Experiment gives unstrained HfRh3 (Cu3Au type, Pm-3m) a band gap of 0 eV (a metal, no gap).
Q: What does AM05 give for L12 HfRh3 (-3.6% biaxial strain in the (001) plane, other dimensions held)?
A: The calculated electronic band gap is 0.00 eV.

Q: What does HSE06@PBE give for SnMgSiGeN4 (Cm)?
A: The calculated electronic band gap is 1.73 eV.

In experiments on Mg0.25Zn0.75O (alloy, wurtzite, P63mc), the band gap is 3.8 eV (film, 300 K, optical absorption).
Task: estimate the HSE06@PBE result for orthorhombic ordered Mg0.25Zn0.75O (Pmm2, no. 25).
Answer: calculated electronic band gap 3.00 eV

Experimentally, unstrained LuGe2 (ZrSi2 type, Cmcm) has a band gap of 0 eV (a metal, no gap).
Q: What does rev-vdW-DF2 give for orthorhombic LuGe2 (Cmmm, no. 65) (+2% biaxial strain in the (100) plane, other dimensions held)?
A: The calculated electronic band gap is 0.00 eV.

Experiment gives Ga0.5Al1.5O3 (alloy, R-3c) a band gap of 7.88 eV (film, XPS energy-loss onset).
Q: What does HSE06@PBE give for monoclinic ordered Ga0.5Al1.5O3 (Cm, no. 8)?
A: The calculated electronic band gap is 5.66 eV.

Q: What does SCAN give for monoclinic Ti2NbVO8 (C2/m, no. 12) (at 6 GPa) (remark: doubtful: so small a gap may close between the k-points)?
A: The calculated electronic band gap is 0.05 eV.

Task: estimate the LDA result for rhombohedral YSc2In2N5 (R3m, no. 160) (-1% biaxial strain in the (0001) plane).
Answer: calculated electronic band gap 1.02 eV

Experimentally, unstrained MnHg (Pm-3m) has a band gap of 0 eV (metallic, no gap).
Q: What does PBEsol+SOC give for MnHg (P4/mmm) (on the lattice of PdHg)?
A: The calculated electronic band gap is 0.00 eV.

Q: What does PBEsol give for monoclinic Y6ScAlN8 (P2/m, no. 10) (remark: doubtful: the gap is so narrow that the bands may be crossed or inverted)?
A: The calculated electronic band gap is 0.09 eV.

Task: estimate the HSE06@PBE result for orthorhombic MgSiAs2O8 (Amm2, no. 38) (-1% uniaxial strain along [010]).
Answer: calculated electronic band gap 4.21 eV

Task: estimate the PBEsol result for tetragonal Ti4AlSi3 (I4/mmm, no. 139).
Answer: calculated electronic band gap 0.00 eV

Task: estimate the GFN1-xTB (tight binding) result for orthorhombic ordered Si0.125Ge0.875 (Amm2, no. 38) (remark: doubtful: so small a gap may close between the k-points).
Answer: calculated electronic band gap 0.07 eV

Q: What does PBEsol give for cubic GeZrO3 (Pm-3m, no. 221)?
A: The calculated electronic band gap is 1.38 eV.

Experimentally, HfSiO4 (amorphous) at ambient pressure has a band gap of 6.0 eV.
Q: What does PBEsol give for tetragonal hafnium silicate (P-42_1m, no. 113) (at 2.5 GPa)?
A: The calculated electronic band gap is 3.02 eV.

Task: estimate the PBEsol+D3(BJ) result for tetragonal copper(II) sulfide (P4_2/mmc, no. 131) (+2% biaxial strain in the (001) plane).
Answer: calculated electronic band gap 0.00 eV

When MoWS2Se2 (alloy, P63/mmc) is measured, the optical gap is 1.74 eV (nanostructure, UV-Vis absorbance).
Q: What does PBE0@PBE give for MoWS2Se2 (P-6m2) (+1.5% biaxial strain in the (0001) plane)?
A: The calculated electronic band gap is 1.74 eV.